First-principles data

Calculations on InGaAlP3 [P3m1] with HSE06@PBE yield a computed band gap of 1.75 eV.
With HSE06@PBE, we obtain for ordered Mg0.75Zn0.25O [Pm-3m, #221] (uniaxially strained by +1% along [110], zero transverse strain) a computed band gap of 3.92 eV.
With DFT-PBE, we obtain for ScBiO3 [R32, #155] a computed band gap of 2.18 eV.
Calculations on tetragonal BiOBr ([100] axis strained uniaxially by +0.75%) with DFT (LDA) yield a computed band gap of 2.02 eV. When unstrained BiOBr (P4/nmm) is measured, the band gap is 2.6 eV (approximate value).
With DFT-PBEsol, we obtain for ordered In0.625Al0.375N [C2/m, #12] (C2/m configuration, 50% heteroatomic pairs) (remark: doubtful: the cells may differ in a second way, such as a distortion that only some of them made, so their differences needn't come from the stated change) a computed band gap of 1.16 eV.
Calculations on AlNbO4 [P-4m2, #115] (in the GaNbO4 lattice) with GW (G₀W₀@PBE) yield a computed band gap of 3.47 eV.
With PBE0, we obtain for GeHfO4 [P312, #149] a computed band gap of 6.86 eV.
With DFT-HSE06, we obtain for ordered Hf0.5Zr0.5O2 [I-4m2, #119] a computed band gap of 5.75 eV.
With DFT-r2SCAN, we obtain for Fe6GaBi [P-6m2, #187] (non-spin-polarized) a computed band gap of 0.00 eV.
Calculations on TlAlPAs [Pmm2, #25] with DFT-PBEsol (remark: doubtful: the gap is so narrow that the bands may be crossed or inverted) yield a computed band gap of 0.10 eV.
Calculations on Hf2TiS3Se3 [Cm, #8] (under biaxial strain of -0.75% in the (001) plane) with DFT-HSE06 yield a computed band gap of 0.83 eV.
With PBE+D3(BJ), we obtain for SbVS4 [P-6m2, #187] (in the SbVSe4 lattice) a computed band gap of 0.00 eV.
With rev-vdW-DF2, we obtain for CoCl2 [C2/m, #12] (in the MnCl2 lattice) a computed band gap of 0.20 eV. As measured, unstrained CoCl2 (R-3m) has an optical gap of 3.35 eV (single crystal, charge-transfer absorption edge).
Calculations on BaSr2Sn3O9 [P4/mmm, #123] ([110] axis strained uniaxially by +2.4%) with HSE06@PBE yield a computed band gap of 2.68 eV.
Calculations on ZnTe [F-43m] with HSE06@PBE yield a computed band gap of 1.90 eV. Experiment gives it a band gap of 2.25 eV (zinc blende).
Calculations on rock-salt AgCl [Fm-3m, #225] with GW (G₀W₀@PBE) yield a computed band gap of 2.28 eV. In experiments on it, the band gap is 3.25 eV.